{"formula": "AlFe3Co2Ni2", "sg": "I4mm", "xc": "EAM (force field)", "cell volume per atom [Å³/atom]": 11.9}
{"formula": "LaAlO₃", "sg": "No. 140", "xc": "SevenNet-0 (machine-learned potential)", "cell volume per atom [Å³/atom]": 11.1, "observed": "LaAlO3 (Pm-3m): volume = 11.11 Å³/atom (diffraction)"}
{"formula": "ordered In₀.₅Ga₀.₅S₀.₅Se₀.₅", "case": "Pb replacing In in a sheet, substitution level 1/9", "xc": "DFT (PBE)", "lattice parameter a [Å]": 3.890, "thickness between the outermost atoms [Å]": 5.184, "⟨d⟩ from the doped site to its 4 NNs [Å]": 2.754, "per-atom area change ΔA/A_0 [%]": 1.289}
{"formula": "ordered SnS₁.₅Se₀.₅", "sg": "No. 8", "case": "2D sheet, layer number N = 1", "xc": "PBE+D3(BJ)", "remark": "doubtful", "harmonic average of the effective mass of holes over crystal directions [m0]": 0.468}